With HSE06, we obtain for InCuFe2S4 [I-42m] a largest atomic spin magnetic moment of 3.349 Bohr magnetons.
With HSE06+D3(BJ), we obtain for C₄Br₄S₃ [P-1] a B_0 of 11 GPa.
Calculations on Fe₂ZnSi [P4/mmm] (+1.5% uniaxial strain along [001]) with PBEsol yield a density of states N(E) averaged over approximately E_F ± 0.2 eV of 0.921 states/eV per atom, a Fermi-surface average of v_F of 2.780 10⁵ m/s, an electron spin polarization in an energy window around E_F of -66.13 %, a largest atomic spin magnetic moment of 0.718 Bohr magnetons, an E_MAE (easy axis > 0) of 0.031 meV per atom and a K_u of 0.446 MJ/m³.
Calculations on MgSiAsP [P1] (P1 order with 58% unlike pairs) with MGGAC yield a m_e* of 0.35 m_e.
With mBEEF, we obtain for SiH₄ [I-43m] (at 1 GPa) a m_h* (harmonic average over directions) of 1.202 m_e.
Calculations on BaCdSbF [P4/nmm] with HSE06@PBE yield a computed E_g (direct) of 0.842 eV.
With PBEsol, we obtain for CdHg₄S₂Se₃ [Imm2] an E_f of -0.26 eV/atom.
With PET-OMAD-S (machine-learned potential), we obtain for Ta₄InSnC₂ [P-6m2] (remark: without LO-TO splitting) an ω_max(Γ) of 664 cm^-1.
With HSE06+D3, we obtain for C₁₀H₁₂O₈ [P-1] (at 2 GPa) a computed energy band gap of 4.55 eV.
With PBEsol, we obtain for AlGaMgO4 [R3m] an average volume per atom of 10.3 Å^3/atom.
Measurements on CuAl (C2/m) find a volume of 14.03 Å³/atom (diffraction). Calculations on CuAl [Cmcm] with PET-MAD-S 1.6 (machine-learned potential) yield an average volume per atom of 13.3 Å^3/atom.
Calculations on Sr₂FeCuO₄ [C2/m] (at 4.5 GPa) with HSE06 yield a longest O–X distance (X = first-shell neighbor) of 1.861 Å and a volume change of -6.455 %.
Calculations on C28H22O2S4 [P21/c] with HSE06+D3(BJ) yield a computed E_g (direct) of 1.885 eV.
Calculations on Pb₂SeTe [Cm] with rev-vdW-DF2 (remark: doubtful) yield a m_e* of 0.17 m_e.
With v2-sregTM, we obtain for NbW3S4Se4 [P-6m2] a density of states N(E) averaged over approximately E_F ± 0.4 eV of 0.220 states/eV per atom.
Calculations on Cu₃NbSe₃Te [R3m] with vdW-DF yield a computed energy band gap of 1.19 eV.